formula  symmetry  system  expt.  theory  remark  result
trigonal Ge$_3$SeS$_5$  P3m1, #156  using the Pt$_3$SeS$_5$ cell parameters  -  rVV10  -  near-Fermi-level density of states (DOS, window half-width ≈ 0.2 eV) 0.191 states/eV per atom
rhombohedral Sc$_4$PdNi$_2$Cu  R$\bar{3}$m, #166  (10$\bar{1}$0) biaxial strain, ε$_∥$ = +1%, ε$_⊥$ = 0  -  optB86b-vdW  -  near-Fermi-level density of states (DOS, window half-width ≈ 0.2 eV) 0.692 states/eV per atom
TaWSe2Te2  P3m1  -  -  hybrid DFT (HSE06)  -  near-Fermi-level density of states (DOS, window half-width ≈ 0.2 eV) 0.388 states/eV per atom
Hf2PdIn  P4/mmm  on the lattice of Hf2CuIn  -  DFT (r2SCAN)  -  near-Fermi-level density of states (DOS, window half-width ≈ 0.2 eV) 0.752 states/eV per atom; ⟨v$_F$⟩ 4.014 10⁵ m/s; orientationally averaged unscreened plasma frequency 4.705 eV; ħω_p,ab 4.612 eV; Drude plasma frequency for light polarized along c 4.885 eV; ρ × λ (directional average) 11.42 10⁻¹⁶ Ω m²
monoclinic NiAl$_7$  C2/m, #12  -  -  DFT (r2SCAN)  -  near-Fermi-level density of states (DOS, window half-width ≈ 0.2 eV) 0.357 states/eV per atom
orthorhombic Hf$_2$ZrN  Cmmm, #65  +2.4% [010] uniaxial strain  -  vdW-DF  -  near-Fermi-level density of states (DOS, window half-width ≈ 0.2 eV) 0.511 states/eV per atom; ⟨v$_F$⟩ 3.558 10⁵ m/s; strain energy per atom 6.355 meV atom⁻¹; uniaxial normal stress (compression negative) 4.454 GPa
BaSrAu4  Immm  -  -  BEEF-vdW  -  near-Fermi-level density of states (DOS, window half-width ≈ 0.2 eV) 0.295 states/eV per atom
tetragonal Hf$_2$RuN$_3$  I4/mmm, #139  -  -  DFT (LDA)  -  near-Fermi-level density of states (DOS, window half-width ≈ 0.2 eV) 0.351 states/eV per atom
rhombohedral In$_5$N$_2$PAs$_2$  R3m, #160  -  -  HSEsol  -  near-Fermi-level density of states (DOS, window half-width ≈ 0.2 eV) 0.085 states/eV per atom
trigonal BaLa$_2$Se$_3$  P$\bar{3}$m1, #164  applied [11$\bar{2}$0]–[0001] shear of +3.6%  -  revTPSS  -  near-Fermi-level density of states (DOS, window half-width ≈ 0.2 eV) 0.460 states/eV per atom
trigonal CdSb$_2$  P$\bar{3}$m1, #164  -  -  DFT (r2SCAN)  -  near-Fermi-level density of states (DOS, window half-width ≈ 0.2 eV) 0.399 states/eV per atom; ⟨v$_F$⟩ 8.626 10⁵ m/s; orientationally averaged unscreened plasma frequency 6.168 eV; ħω_p,ab 6.175 eV; Drude plasma frequency for light polarized along c 6.153 eV; ρ × λ (directional average) 13.66 10⁻¹⁶ Ω m²
orthorhombic Zr$_2$AuAg  Pmm2, #25  -  -  HSE12s+SOC  -  near-Fermi-level density of states (DOS, window half-width ≈ 0.2 eV) 0.750 states/eV per atom; ⟨v$_F$⟩ 4.247 10⁵ m/s
tetragonal BaRuP  P4/nmm, #129  -  -  WC  -  near-Fermi-level density of states (DOS, window half-width ≈ 0.2 eV) 0.624 states/eV per atom
monoclinic TiW$_2$N$_3$  Cm, #8  -  -  DFT (r2SCAN)  -  near-Fermi-level density of states (DOS, window half-width ≈ 0.2 eV) 0.316 states/eV per atom; orientationally averaged unscreened plasma frequency 4.225 eV; ρ × λ (directional average) 13.42 10⁻¹⁶ Ω m²
rhombohedral La$_2$PtAl$_3$  R$\bar{3}$m, #166  -  -  r2SCAN-L  -  near-Fermi-level density of states (DOS, window half-width ≈ 0.2 eV) 0.529 states/eV per atom
IrPt7  Fm-3m  -  -  HSE03  -  near-Fermi-level density of states (DOS, window half-width ≈ 0.2 eV) 1.312 states/eV per atom
Y3CuZn2  P4/mmm  -  -  hybrid DFT (HSE06)  -  near-Fermi-level density of states (DOS, window half-width ≈ 0.2 eV) 0.658 states/eV per atom; isotropic shear modulus μ (Hill approximation) 34.02 GPa; Young's modulus E in the Hill approximation 86.52 GPa; stiffness matrix element C11 96.66 GPa; stiffness matrix element C12 47.39 GPa; stiffness matrix element C13 45.00 GPa
Heusler LiRhGa$_2$  -  -  -  DFT (PBEsol)  -  near-Fermi-level density of states (DOS, window half-width ≈ 0.2 eV) 0.374 states/eV per atom; ⟨v$_F$⟩ 8.361 10⁵ m/s; orientationally averaged unscreened plasma frequency 7.418 eV; ρ × λ (directional average) 8.018 10⁻¹⁶ Ω m²
rhombohedral CaNi$_2$Cd  R$\bar{3}$m, #166  using the BaNi$_2$Cd cell parameters  -  DFT (r2SCAN)  -  near-Fermi-level density of states (DOS, window half-width ≈ 0.2 eV) 0.684 states/eV per atom; ⟨v$_F$⟩ 4.256 10⁵ m/s
tetragonal Mn$_3$Co$_4$Ge  I4/mmm, #139  -  -  hybrid DFT (HSE06)  -  near-Fermi-level density of states (DOS, window half-width ≈ 0.2 eV) 0.363 states/eV per atom; spin polarization around the Fermi energy -26.01 %; largest atomic spin magnetic moment 3.858 Bohr magnetons
CaFeO2  P4/mmm  on the lattice of CaCuO2  -  r2SCAN+rVV10  -  near-Fermi-level density of states (DOS, window half-width ≈ 0.2 eV) 0.304 states/eV per atom; ⟨v$_F$⟩ 3.947 10⁵ m/s; spin polarization around the Fermi energy -65.23 %; largest atomic spin magnetic moment 3.179 Bohr magnetons
Ti3S2Se4  P3m1  -  -  MVS  -  near-Fermi-level density of states (DOS, window half-width ≈ 0.2 eV) 0.190 states/eV per atom
cubic AuNiIn  F$\bar{4}$3m, #216  -  -  WC  -  near-Fermi-level density of states (DOS, window half-width ≈ 0.2 eV) 0.681 states/eV per atom; ⟨v$_F$⟩ 6.210 10⁵ m/s
VHf2NbC4  Pmmm  -  -  HSE12s  -  near-Fermi-level density of states (DOS, window half-width ≈ 0.2 eV) 0.289 states/eV per atom
tetragonal AgCuZnGeTe$_4$  I$\bar{4}$, #82  -  -  AM05  -  near-Fermi-level density of states (DOS, window half-width ≈ 0.2 eV) 0.111 states/eV per atom
orthorhombic CdPb$_2$Sn$_2$Te$_5$  Imm2, #44  -  -  LAK  -  near-Fermi-level density of states (DOS, window half-width ≈ 0.2 eV) 0.045 states/eV per atom
orthorhombic Al$_4$N$_3$Sb  Pmm2, #25  -  -  PBEsol+D3(BJ)  -  near-Fermi-level density of states (DOS, window half-width ≈ 0.2 eV) 0.133 states/eV per atom
tetragonal SrCoAl$_6$  P4/mmm, #123  -  -  vdW-DF2  -  near-Fermi-level density of states (DOS, window half-width ≈ 0.2 eV) 0.442 states/eV per atom
CrMn2Ni  P4/mmm  +0.75% uniaxial strain along [100]  -  DFT (PBEsol)  doubtful  near-Fermi-level density of states (DOS, window half-width ≈ 0.2 eV) 0.900 states/eV per atom; ⟨v$_F$⟩ 2.081 10⁵ m/s; spin polarization around the Fermi energy -50.44 %; largest atomic spin magnetic moment 2.475 Bohr magnetons; strain energy per atom 0.153 meV atom⁻¹; uniaxial normal stress (compression negative) 0.742 GPa
V5Si  Cmmm  -  -  r2SCAN+rVV10  -  near-Fermi-level density of states (DOS, window half-width ≈ 0.2 eV) 0.836 states/eV per atom
cubic Mn$_3$ZnC  Pm$\bar{3}$m, #221  (110) biaxial strain, ε$_∥$ = +2.4%, ε$_⊥$ = 0  unstrained Mn3ZnC (Pm-3m): ordered moment 1.3 μB (powder, for Mn, 295 K, neutron diffraction)  hybrid DFT (HSE06)  -  near-Fermi-level density of states (DOS, window half-width ≈ 0.2 eV) 0.175 states/eV per atom; spin polarization around the Fermi energy 19.33 %; largest atomic spin magnetic moment 3.761 Bohr magnetons; average of the two in-plane principal stresses (tension taken as positive) 5.832 GPa
tetragonal NiCuGa$_2$  I$\bar{4}$m2, #119  -  -  DFT (PBEsol)  -  near-Fermi-level density of states (DOS, window half-width ≈ 0.2 eV) 0.358 states/eV per atom; ⟨v$_F$⟩ 6.572 10⁵ m/s; isotropic shear modulus μ (Hill approximation) 45.04 GPa; Young's modulus E in the Hill approximation 122.4 GPa; stiffness matrix element C11 194.7 GPa; stiffness matrix element C12 142.5 GPa